Calculated properties

We ran B3LYP on ZnTm2BaO5 [Pnma, No. 62] and found that its cell length a is 12.294 angstrom, its lattice parameter b is 5.694 angstrom and its length of lattice vector c is 7.074 angstrom. In the lab, ZnTm2BaO5 (Pnma) shows a = 12.255, b = 5.678, c = 7.019 Å (diffraction, on the paper's own axes).

When K3SmGa3B12S12I [P6322] is calculated with r2SCAN, the cell length a is 12.940 angstrom and the length of lattice vector c is 9.311 angstrom. Experimentally, K3SmGa3B12S12I (P6322) has a = 12.921, c = 9.318 Å (293 K, diffraction).

When SnP2S6 [R3, No. 146] is calculated with r2SCAN+D4, the cell length a is 6.023 angstrom and the length of lattice vector c is 19.607 angstrom. In experiments on it, a = 5.999, c = 19.424 Å (layered rhombohedral R3, hexagonal setting).

When AuCu3-type In3Tm is calculated with BLYP, the cell length a is 4.739 angstrom. In experiments on it, a = 4.549 Å (diffraction).

We ran revPBE+D3 on hcp Mg [P6_3/mmc, No. 194] and found that its cell length a is 3.115 angstrom and its length of lattice vector c is 5.055 angstrom. In the lab, it shows a = 3.209, c = 5.211 Å (hcp, 298 K).

We ran B3LYP on Ru4LaP12 [Im-3, No. 204] and found that its cell length a is 8.165 angstrom. When Ru4LaP12 (Im-3) is measured, a = 8.06 Å (powder).

When SnNb2O6 [C2/c] is calculated with HSE06, the cell length a is 17.143 angstrom, the lattice parameter b is 4.875 angstrom, the length of lattice vector c is 5.592 angstrom and the β is 91.67 °. As measured, SnNb2O6 (C2/c) has a = 17.12 Å (film, 20 nm, X-ray diffraction, on the paper's own axes).

When L12 Au3Pd [Pm-3m, No. 221] is calculated with AM05, the cell length a is 4.022 angstrom.

We ran RPBE on La10OSe14 [I4_1/acd, No. 142] and found that its cell length a is 16.172 angstrom and its length of lattice vector c is 21.424 angstrom. In experiments on it, a = 15.92, c = 21.065 Å (293 K, diffraction).

When cubic CaTiO3 [Pm-3m] is calculated with LAK, the cell length a is 3.874 angstrom. As measured, CaTiO3 (Pm-3m) has a = 3.81 Å (perovskite (E2_1), indexed as cubic perovskite type).

When CuCsS6 [P-1, No. 2] is calculated with r2SCAN, the cell length a is 7.290 angstrom, the lattice parameter b is 10.855 angstrom, the length of lattice vector c is 11.259 angstrom, the α is 74.38 °, the β is 84.86 ° and the γ is 77.95 °.

We ran r2SCANh on AgPdI3O9 [P-1, No. 2] and found that its cell length a is 7.390 angstrom, its lattice parameter b is 8.050 angstrom, its length of lattice vector c is 8.515 angstrom, its α is 63.13 °, its β is 76.91 ° and its γ is 82.76 °.

When AlB2-type ScB2 [P6/mmm, No. 191] is calculated with rev-vdW-DF2, the cell length a is 3.135 angstrom and the length of lattice vector c is 3.507 angstrom. In the lab, it shows a = 3.15, c = 3.504 Å (single crystal, 213 K, single-crystal X-ray diffraction).

We ran PBE on ZrSe3 [P2_1/m, No. 11] and found that its cell length a is 5.482 angstrom, its lattice parameter b is 3.781 angstrom, its length of lattice vector c is 10.330 angstrom and its β is 96.90 °. When it is measured, a = 5.411, b = 3.749, c = 9.44 Å (on the paper's own axes).

We ran r2SCAN+D4 on SnSr2S3F2 [Pnma, No. 62] and found that its cell length a is 5.942 angstrom, its lattice parameter b is 18.856 angstrom and its length of lattice vector c is 5.942 angstrom. In the lab, it shows a = 5.936, b = 18.842, c = 5.949 Å (diffraction, on the paper's own axes).

When marcasite-type RuAs2 [Pnnm, No. 58] is calculated with revTPSS, the cell length a is 5.434 angstrom, the lattice parameter b is 6.187 angstrom and the length of lattice vector c is 2.958 angstrom. Experiment gives it a = 5.428, b = 6.183, c = 2.969 Å (diffraction, on the paper's own axes).

We ran r2SCAN0 on V5Ge3 [I4/mcm, No. 140] and found that its cell length a is 9.836 angstrom and its length of lattice vector c is 4.829 angstrom. In the lab, it shows a = 9.55, c = 4.83 Å (W5Si3 type).

We ran vdW-DF3-opt2 on cubic BaF2 and found that its cell length a is 6.175 angstrom. In the lab, BaF2 (Fm-3m) shows a = 6.196 Å (fluorite, 298 K).

We ran LDA on TaTl3S4 [I-43m, No. 217] and found that its cell length a is 7.466 angstrom. Experiment gives it a = 7.67 Å (diffraction).

We ran PBE+D3 on B2 RhY and found that its cell length a is 3.391 angstrom. As measured, it has a = 3.41 Å (CsCl type, 298 K).

We ran RPBE on Ag2GeS3 [Cmc2_1, No. 36] and found that its cell length a is 12.208 angstrom, its lattice parameter b is 7.179 angstrom and its length of lattice vector c is 6.624 angstrom. Experimentally, it has a = 11.791, b = 7.079, c = 6.344 Å (diffraction, on the paper's own axes).

We ran r2SCAN+U on V2Ni3O8 [Cmce, No. 64] and found that its cell length a is 5.920 angstrom, its lattice parameter b is 11.402 angstrom and its length of lattice vector c is 8.238 angstrom. Experimentally, V2Ni3O8 (Cmce) has a = 5.927, b = 11.377, c = 8.233 Å (orthorhombic Kagome-staircase, 300 K, Cmca setting, powder XRD, on the paper's own axes).

We ran RPBE on rock-salt RbBr and found that its cell length a is 7.254 angstrom. Experiment gives it a = 6.87 Å (NaCl structure).

When AuI [P4_2/ncm, No. 138] is calculated with RPBE (remark: it relaxed far from the starting structure), the cell length a is 5.693 angstrom and the length of lattice vector c is 14.265 angstrom. Experiment gives it a = 4.355, c = 13.709 Å (295 K, synchrotron powder XRD).

When PbCl2-type ThS2 [Pnma, No. 62] is calculated with OFR2, the cell length a is 7.222 angstrom, the lattice parameter b is 4.252 angstrom and the length of lattice vector c is 8.585 angstrom. Experimentally, ThS2 (Pnma) has a = 7.263, b = 4.267, c = 8.617 Å (diffraction, on the paper's own axes).

We ran r2SCANh on MnNb2O6 [Pbcn] and found that its cell length a is 14.411 angstrom, its lattice parameter b is 5.762 angstrom and its length of lattice vector c is 5.063 angstrom. Measurements on MnNb2O6 (Pbcn) find a = 14.424, b = 5.761, c = 5.084 Å (diffraction, on the paper's own axes).

When LaTe3 [Cmcm, No. 63] is calculated with HSE06+D3, the cell length a is 4.345 angstrom, the lattice parameter b is 25.471 angstrom and the length of lattice vector c is 4.334 angstrom. In experiments on it, a = 4.392, b = 26.245, c = 4.417 Å (powder XRD, on the paper's own axes).

We ran r2SCAN on Hg2SO4 [P2/c, No. 13] and found that its cell length a is 6.306 angstrom, its lattice parameter b is 4.462 angstrom, its length of lattice vector c is 8.418 angstrom and its β is 92.27 °. When Hg2SO4 (P2/c) is measured, a = 6.28, b = 4.427, c = 8.367 Å (X-ray diffraction, on the paper's own axes).

We ran LDA on spinel Ge3N4 and found that its cell length a is 8.165 angstrom. Experimentally, Ge3N4 (Fd-3m) has a = 8.213 Å (powder, X-ray diffraction).

When BaSn2S5 [Pccn] is calculated with LDA, the cell length a is 6.601 angstrom, the lattice parameter b is 10.532 angstrom and the length of lattice vector c is 10.995 angstrom. As measured, it has a = 6.674, b = 10.607, c = 11.394 Å (293 K, diffraction, on the paper's own axes).

When delafossite CrCuO2 is calculated with BLYP, the cell length a is 3.029 angstrom and the length of lattice vector c is 17.377 angstrom. As measured, it has a = 2.968, c = 17.002 Å (mcconnellite, powder, electric kiln fired, XRD).

We ran rVV10 on Sn2ZnNa2S6 [Fdd2, No. 43] and found that its cell length a is 13.138 angstrom, its lattice parameter b is 23.758 angstrom and its length of lattice vector c is 7.256 angstrom. Experiment gives it a = 12.951, b = 23.58, c = 7.285 Å (293 K, diffraction, on the paper's own axes).